{"formula": "WHfS3Se", "sg": "P3m1", "xc": "LDA", "enthalpy of formation [eV atom⁻¹]": -1.11}
{"formula": "ordered WSe0.5Te1.5", "sg": "P3m1, #156", "xc": "r²SCAN", "remark": "doubtful: it includes the strain energy of another functional's geometry", "enthalpy of formation [eV atom⁻¹]": -0.17}
{"formula": "LiGe2N3", "sg": "Cmc21", "xc": "SCAN", "remark": "doubtful: it includes the strain energy of another functional's geometry", "enthalpy of formation [eV atom⁻¹]": -0.43}
{"formula": "GeSi3C4", "sg": "Pmm2", "xc": "rev-vdW-DF2", "enthalpy of formation [eV atom⁻¹]": 0.53}
{"formula": "double perovskite Sr2InTaO6", "xc": "LDA", "remark": "doubtful: it includes the strain energy of another functional's geometry", "enthalpy of formation [eV atom⁻¹]": -3.14}
{"formula": "ordered Mg0.5Zn0.5Te", "sg": "R3m, #160", "xc": "MACE-MPA-0+D3(BJ) (machine-learned potential)", "enthalpy of formation [eV atom⁻¹]": -0.58}
{"formula": "Ge2Y2Te5", "sg": "P-3m1, #164", "xc": "LDA", "enthalpy of formation [eV atom⁻¹]": -0.79}
{"formula": "FeCo2Pd", "sg": "P4mm, #99", "xc": "GGA-PBE", "enthalpy of formation [eV atom⁻¹]": 0.01}
{"formula": "ordered Mg0.5Zn0.5SiO3", "sg": "R3, #146", "xc": "GGA-PBEsol", "remark": "doubtful: it includes the strain energy of another functional's geometry", "enthalpy of formation [eV atom⁻¹]": -2.57}
{"formula": "PbLiOF", "sg": "P4/nmm", "xc": "SevenNet-l3i5 (machine-learned potential)", "enthalpy of formation [eV atom⁻¹]": -1.69}
{"formula": "CdSe2O5", "sg": "C2/c, #15", "xc": "GGA-PBEsol", "enthalpy of formation [eV atom⁻¹]": -0.95, "experimental value": "CdSe2O5 (phase not stated): formation enthalpy -827.7 kJ/mol (298 K, approximate, derived from dissolution enthalpy, acid solution calorimetry)"}
{"formula": "L10 CoNi", "sg": "P4/mmm", "xc": "PET-OMat-S (machine-learned potential)", "enthalpy of formation [eV atom⁻¹]": 0.00}
{"formula": "Ta2NbRu3", "sg": "P4/mmm, #123", "xc": "r²SCAN", "enthalpy of formation [eV atom⁻¹]": -0.34}
{"formula": "Ti2N", "sg": "R-3m, #166", "xc": "r²SCAN", "enthalpy of formation [eV atom⁻¹]": -1.40, "experimental value": "Ti2N (P42/mnm): formation enthalpy -397.4 kJ/mol (handbook value quoted as experimental)"}
{"formula": "CaGe4S5", "sg": "I4/mmm, #139", "xc": "vdW-DF-C09", "enthalpy of formation [eV atom⁻¹]": -0.93}
{"formula": "Zr4NbN5", "sg": "R-3m", "xc": "GGA-PBE", "remark": "doubtful: it includes the strain energy of another functional's geometry", "enthalpy of formation [eV atom⁻¹]": -1.57}